1. rocksalt SnSe, +2.25% biaxial strain in the (111) plane: CHGNet 0.3.0 (machine-learned potential) volume 27.7 Å³ per atom; vs expt.: unstrained SnSe (Fm-3m): volume 27.27 Å³/atom (diffraction)
2. niobium oxide (Nb4O5) (P42/nmc), +1.2% biaxial strain in the (100) plane: PET-MAD-S 1.6 (machine-learned potential) volume 12.0 Å³ per atom; vs expt.: unstrained Nb4O5 (P42/nmc): volume 11.83 Å³/atom (diffraction)
3. PtCu3 (Pm-3m), +3% uniaxial strain along [110]: DFT (PBEsol) volume 12.5 Å³ per atom
4. Na2LiTiCl6 (P-3m1): hybrid DFT (HSE06) volume 26.8 Å³ per atom
5. titanium palladium germanide (TiPdGe) (P-62m), +2% uniaxial strain along [1-100]: hybrid DFT (HSE06) volume 15.5 Å³ per atom; vs expt.: unstrained TiPdGe (P-62m): volume 15.52 Å³/atom (293 K, diffraction)
6. GeH4 (Cmcm): DFT-LDA volume 7.5 Å³ per atom
7. potassium scandium hafnium oxide (KScHf2O6) (P4/mmm), at 6 GPa: MACE-MPA-0 (machine-learned potential) volume 13.0 Å³ per atom
8. HgGa2SSe3 (P1): hybrid DFT (HSE06) volume 25.5 Å³ per atom
9. NiSeO3 (Pnma), -3% biaxial strain in the (001) plane: DFT (r2SCAN) (remark: not the ground state) volume 10.5 Å³ per atom
10. calcium indium antimonide (CaIn2Sb) (P4/mmm): PET-OMat-S (machine-learned potential) (remark: doubtful: it relaxed to a cell whose proportions differ from the given one's by over 8%) volume 27.7 Å³ per atom
11. Fe2Co3Pd4 (C2/m): SevenNet-0 (machine-learned potential) (remark: doubtful: it relaxed to a cell whose proportions differ from the given one's by over 8%) volume 13.4 Å³ per atom
12. intermetallic Ba2Ag4InPb3 (P-4m2): hybrid DFT (HSE06) volume 28.5 Å³ per atom